First-principles data

cubic Cl₆K₂Pd [Fm3̄m] / HSE06 hybrid DFT / calculated band gap: 2.45 eV
Li2ZnI4 [I-42m] / G0W0 with spin-orbit coupling / calculated band gap: 5.33 eV
monoclinic Br₄Zr [P2/c] / HSE06 hybrid DFT / calculated band gap: 3.78 eV
orthorhombic BaHgS₄Sn [Ama2] / DD-RSH-CAM with spin-orbit coupling / calculated band gap: 3.51 eV [experiment: band gap = 2.77 eV (powder)]
trigonal Be₅Br₄Sb₂ [P31m] / HSE06 hybrid DFT / calculated band gap: 2.97 eV
monoclinic Lu₂MoN₆W [Pc] / HSE06 hybrid DFT / calculated band gap: 2.17 eV
Sc(ClO2)3 [R32] / GW (G0W0 from r²SCAN) / calculated band gap: 6.37 eV
tetragonal Li₄O₅W [I4] / DD-r²SCANH with spin-orbit coupling / calculated band gap: 5.85 eV [experiment: Li4O5W (P-1): band gap = 4.12 eV (powder, UV-Vis diffuse reflectance)]
monoclinic O₈Pb₃V₂ [C2/c] / HSE06 hybrid DFT / calculated band gap: 3.99 eV
orthorhombic AlPtSi [Pnma] / DFT (PBE) / calculated band gap: 0.00 eV
rhombohedral BCaLaO₄ [R3] / r2SCAN meta-GGA / calculated band gap: 4.53 eV
tetragonal AgAsMn [P4/nmm] / r2SCAN meta-GGA / calculated band gap: 0.46 eV
orthorhombic BaBiCs [Pnma] / HSE06 hybrid DFT / calculated band gap: 1.35 eV
monoclinic Br₂O₅Sb₄ [P2₁/c] / HSE06 hybrid DFT / calculated band gap: 3.15 eV [experiment: band gap = 3.4 eV (powder, UV-vis absorption edge)]
rhombohedral C₂MgO₆Yb [R3̄] / r2SCAN meta-GGA / calculated band gap: 0.82 eV
cubic Ba₂H₆Ru [Fm3̄m] / HSE06 hybrid DFT / calculated band gap: 3.20 eV
trigonal P₈PdW [P3̄1c] / r2SCAN meta-GGA / calculated band gap: 0.00 eV
tetragonal AlNaS₂ [I4̄2d] / HSE06 hybrid DFT / calculated band gap: 4.78 eV
rhombohedral AsSnTe [R3̄m] / rVV10 / calculated band gap: 0.00 eV
trigonal CMg₆Sc₂Sn [P3m1] / r2SCAN meta-GGA / calculated band gap: 0.00 eV
monoclinic O₇P₂Si [P2₁/c] / HSE06 hybrid DFT / calculated band gap: 7.50 eV
orthorhombic GaGeP [Pmn2₁] / an optimally tuned hybrid with spin-orbit coupling / calculated band gap: 1.50 eV
tetragonal AuO₆Sr₂Ta [I4/m] / HSE06 hybrid DFT / calculated band gap: 2.08 eV
monoclinic ClO₄Ta [Pm] / r²SCAN+rVV10 / calculated band gap: 2.45 eV
Mg2ScSbO6 [R3] / r2SCAN meta-GGA / calculated band gap: 4.25 eV
tetragonal BaC₂N₂S₂ [I4cm] / r2SCAN meta-GGA / calculated band gap: 3.25 eV
orthorhombic BaO₆PbTi₂ [Amm2] / HSE06 hybrid DFT / calculated band gap: 3.69 eV
TlGeI2Br [Cm] / HSE06 hybrid DFT / calculated band gap: 1.01 eV
rhombohedral C₆ILi₂ [R3m] / r²SCANh / calculated band gap: 0.00 eV
monoclinic CsFO₂Se [Cm] / HSE06 hybrid DFT / calculated band gap: 4.22 eV
orthorhombic BaGa₂Te₄ [Cccm] / r2SCAN meta-GGA / calculated band gap: 0.93 eV
trigonal N₂SeZr₂ [P3̄m1] / HSE06 hybrid DFT / calculated band gap: 1.14 eV